DFT results

DFT-PBEsol gives α-O4SnW (+2.25% (100) biaxial strain, out-of-plane dimension fixed) (remark: doubtful: two programs disagree under PBEsol) a theoretical band gap of 1.38 eV. In experiments on unstrained O4SnW (α (orthorhombic), Pnna), the band gap is 1.7 eV (indirect, approximate).
hybrid DFT (HSE06) gives K2SeO4 (potassium selenate) (I4/mmm) (using the K2TeO4 cell parameters) a theoretical band gap of 1.34 eV.
HISS gives CdHg4SSe4 (I-4m2) a theoretical band gap of 0.58 eV.
DFT (r2SCAN) gives magnesium lead zinc selenide (MgPbZnSe3) (P3m1) (using the MgHgZnSe3 cell parameters) a theoretical band gap of 1.28 eV.
hybrid DFT (HSE06) gives cadmium beryllium telluride (Cd4BeTe5) (R3m) (uniaxial [0001] strain of +2%, laterally clamped) a theoretical band gap of 1.60 eV.
DFT (r2SCAN) predicts that AuSnSb (P213) has a theoretical band gap of 0.00 eV.
mTASK predicts that AlBrHgTe (P3m1) has a theoretical band gap of 3.79 eV.
hybrid DFT (HSE06) gives rubidium silver iodide (Rb3Ag2I5) (Immm) a theoretical band gap of 3.17 eV.
HSE06+D3(BJ) gives SSeW (R3m) (+1.5% (0001) biaxial strain, out-of-plane dimension fixed) a theoretical band gap of 1.26 eV. In experiments on SSeW (R3m), the optical gap is 1.84 eV (film, 1 layer, photoluminescence band centre).
DFT (r2SCAN) predicts that NSSc2 (R3m) has a theoretical band gap of 0.00 eV.
PBE0+SOC gives Be2S2Te3Zn3 (R3m) a theoretical band gap of 1.93 eV.
HSE12+SOC predicts that As2BaO8Ti (C2/m) has a theoretical band gap of 4.99 eV.
hybrid DFT (HSE06) predicts that LaSSeTl (R3m) has a theoretical band gap of 2.53 eV.
DFT (r2SCAN) gives AlInPSb (R3m) (using the GaAlPSb cell parameters) (remark: doubtful: the gap is so narrow that the bands may be crossed or inverted) a theoretical band gap of 0.03 eV.
HISS gives TiN (titanium nitride) (P-62m) a theoretical band gap of 0.00 eV. When TiN (phase not stated) is measured, the band gap is 0 eV (metallic, no gap).
r2SCAN+rVV10 predicts that ordered Ge0.125Si0.875 (P-4m2) (uniaxially strained by -1.5% along [001]) has a theoretical band gap of 0.48 eV.
hybrid DFT (HSE06) predicts that Cs2Sn2Br3Cl2I (Amm2) has a theoretical band gap of 1.38 eV.
WC gives the V-Ag-Zn compound VAgZn2 (P4/mmm) (using the VAgAl2 cell parameters) a theoretical band gap of 0.00 eV.
mBEEF gives cadmium indium aluminum oxide (Cd2InAl3O8) (R-3m) (using the Zn2InAl3O8 cell parameters) a theoretical band gap of 3.18 eV.
DD-RSH-CAM gives rubidium cesium gallium fluoride (RbCsGaF5) (Pmmm) a theoretical band gap of 12.45 eV.
hybrid DFT (HSE06) gives HNaTe (C2) a theoretical band gap of 3.28 eV.
DFT-PBEsol predicts that ordered In0.5Ga0.5P (P3m1) (at p = 1 GPa) has a theoretical band gap of 0.66 eV. In the lab, In0.5Ga0.5P (alloy, F-43m) at ambient pressure shows a band gap of 1.92 eV (298 K, totally disordered alloy, near 1:1 Ga:In).
hybrid DFT (HSE06) predicts that vanadium molybdenum chromium oxide (VMo2CrO6) (R3) (at p = 2 GPa) has a theoretical band gap of 0.00 eV.
hybrid DFT (HSE06) predicts that MoPdSe4 (P21/c) has a theoretical band gap of 0.00 eV.
MS0 gives Bi4Rh4SSe3 (R3) (uniaxially strained by -0.8% along [11-20]) a theoretical band gap of 0.49 eV.
optB88-vdW gives AsBi4GaIn4 (R3m) (using the In4GaAsSb4 cell parameters) a theoretical band gap of 0.00 eV.
MS-B86bl predicts that vacancy-ordered double perovskite rubidium hexachloroplumbate (Fm-3m) (using the Rb2PoCl6 cell parameters) has a theoretical band gap of 1.88 eV.
r2SCAN0 gives MgCd4S2Se3 (Imm2) (+1.5% biaxial strain in the (001) plane) (remark: doubtful: the k-mesh, or the interpolation on it, may be too coarse) a theoretical band gap of 2.86 eV.
AM05 predicts that Y2AuIn (P4/mmm) has a theoretical band gap of 0.00 eV.
DFT-PBEsol gives K3ClBr2 (P-3m1) (at 1.5 GPa) a theoretical band gap of 4.65 eV.
DFT-PBEsol gives PbSSe3Zn3 (Pmm2) a theoretical band gap of 0.59 eV.
B3PW91 gives ordered Sc0.2Ga0.8N (I-4m2) (using the ScAl4N5 cell parameters) a theoretical band gap of 3.79 eV.